Simulation summary

As measured, SiO2 (amorphous) has an electron affinity of 0.9 eV (298 K). At the DFT-LDA level, the (001) surface of alpha-cristobalite silicon dioxide [P41212, #92] (10.3 Å thick film) shows a conduction band minimum below the vacuum level of 4.49 eV.
According to DFT-LDA, neutral S on the P site in KLi2PS4 [I-42m, #121] (32 atoms per supercell) (remark: doubtful) has a net μ_spin per cell of 0.000 Bohr magnetons and a largest single-site spin moment (m_max) of 0.000 Bohr magnetons.
According to DFT (PBE), a neutral La vacancy in rhombohedral LaAlO3 [R-3c] (40-atom cell) (remark: doubtful: the moment doesn't fit the electron count, so bands are partly filled on this k-mesh) has a net μ_spin per cell of 1.664 Bohr magnetons and a largest single-site spin moment (m_max) of 0.082 Bohr magnetons.
As measured, MnO (R-3m) has an ordered moment of 4.7 μB (NaCl type, rhombohedrally distorted, for Mn). At the DFT (PBEsol) level, MnO [R-3m] shows a largest single-site spin moment (m_max) of 4.263 Bohr magnetons.
According to DFT-LDA, a neutral interstitial F atom in ZrSSe [P3m1, #156] (27-atom supercell, referenced to the pure elements) (remark: doubtful: it includes the strain energy of another functional's geometry) has an energy of formation of -2.39 eV.
At the hybrid DFT (HSE06) level, a sheet of MoSTe [P63mc] (5 layers) shows a calculated energy gap of 0.00 eV.
At the hybrid DFT (HSE06) level, a sheet of Sn2TeSSe2 [P2/m, #10] (2-layer) shows a calculated energy gap of 0.00 eV.
At the DFT-LDA level, a sheet of InGaO2 [R3m, #160] (2-layer) (remark: doubtful) shows a VBM depth below vacuum of 6.04 eV.
As measured, bulk Mo3InSe3 (P63/m) has a band gap of 0 eV (a metal, no gap). At the hybrid DFT (HSE06) level, the (10-10) surface of Mo3InSe3 [P63/m, #176] (15.2 Å thick film) shows a calculated energy gap of 0.00 eV.
According to DFT (PBE), the (010) surface of LiSbSe2 [Cm, #8] (11.4 Å thick film) has a calculated min. direct gap of 0.649 eV.
According to vdW-DF-cx, the (11-20) surface of Li2BiNbO6 [R-3, #148] (5.1 Å thick film) has a VBM depth below vacuum of 6.68 eV.
At the DFT (r2SCAN) level, the (010) surface of Ti2SiGe [C2/m, #12] (5.5 Å thick film) shows a specific surface energy of 1.71 J/m2.